DFT results

According to r2SCAN, Y2RhSi3 (space group P6_3/mmc) has a mean atomic volume of 19.0 Å^3/atom.
According to r2SCAN, Ac2Ag2In (space group Cmmm) has a mean atomic volume of 29.6 Å^3/atom.
At the r2SCAN level, Sc4Ni5Al (space group P4/mmm) shows a mean atomic volume of 14.8 Å^3/atom.
At the r2SCAN level, CaRh4B (space group P6/mmm) shows a mean atomic volume of 15.1 Å^3/atom.
According to r2SCAN, hexagonal gadolinium chloride has a mean atomic volume of 24.6 Å^3/atom. In the lab, it shows a volume of 24.09 Å³/atom (diffraction).
According to r2SCAN, La6Ge2Bi (space group Immm) has a mean atomic volume of 31.9 Å^3/atom.
According to r2SCAN, Ca3Rh2As2 (space group Pbcm) has a mean atomic volume of 21.0 Å^3/atom.
At the r²SCAN+U level, LiNiPdO4 (space group Imma) shows a mean atomic volume of 10.3 Å^3/atom.
At the r2SCAN level, Rb3Zn2F8 (space group R-3m) shows a mean atomic volume of 17.8 Å^3/atom.
According to r²SCAN+rVV10, Rb4OI2 (space group I4/mmm) has a mean atomic volume of 38.9 Å^3/atom.
According to r²SCAN+rVV10, Cs3NdAc2Se6 (space group C2/m) has a mean atomic volume of 36.8 Å^3/atom.
According to r²SCAN+rVV10, In2ZrBr4Cl2 (space group C2/m) has a mean atomic volume of 30.0 Å^3/atom.
At the r²SCAN+rVV10 level, KLaP2Se6 (space group P2_1/c) shows a mean atomic volume of 27.0 Å^3/atom.
At the r²SCAN+rVV10 level, Be(IO3)2 (space group C2/c) shows a mean atomic volume of 14.7 Å^3/atom.
According to r2SCAN, LaPtCuIn2 (space group P4/nmm) has a mean atomic volume of 22.2 Å^3/atom.
At the r2SCAN level, Ti5VPd4 (space group P4/mmm) shows a mean atomic volume of 15.4 Å^3/atom.